First-principles data

[r²SCAN] trigonal SrMg₂Sb₂ (space group P-3m1): mean electron effective mass = 0.31 m_e
[rev-vdW-DF2] tetragonal KLiTe (space group P4/nmm), at a pressure of 4 GPa (remark: doubtful): mean electron effective mass = 0.45 m_e
[PBEsol] wurtzite ZnS, (0001) biaxial strain, ε = -1%: mean electron effective mass = 0.18 m_e; vs observed: unstrained ZnS (P63mc): electron mass 0.28 m_e (experimental value quoted from Madelung's 1992 compilation)
[PBEsol] cubic MgZnAl₄O₈ (space group F-43m): mean electron effective mass = 0.36 m_e
[optB86b-vdW] rock-salt SrSe (space group Fm-3m), [001] axis strained uniaxially by +0.75% (remark: doubtful): mean electron effective mass = 0.39 m_e
[LDA] antifluorite Li2Te (space group Fm-3m), -1.2% uniaxial strain along [111]: mean electron effective mass = 0.35 m_e
[PBEsol] rock-salt NaBr, -1.5% biaxial strain in (110), no Poisson relaxation: mean electron effective mass = 0.30 m_e
[PBEsol] rock-salt NaH: mean electron effective mass = 0.46 m_e
[PBE+D3(BJ)] CaC2-type BaO₂, at a pressure of 7.5 GPa: mean electron effective mass = 0.53 m_e
[GFN1-xTB (tight binding)] zinc-blende BP (space group F-43m), -1.2% biaxial strain in the (001) plane: mean electron effective mass = 0.52 m_e; vs observed: unstrained BP (zincblende, F-43m): electron mass 0.67 m_e (300 K)
[r²SCAN] LiPN2 (space group I-42d), +2% uniaxial strain along [100]: mean electron effective mass = 0.46 m_e
[PBEsol] rhombohedral GaBAs₂ (space group R3m) (remark: doubtful: the gap is so narrow that the bands may be inverted): mean electron effective mass = 0.33 m_e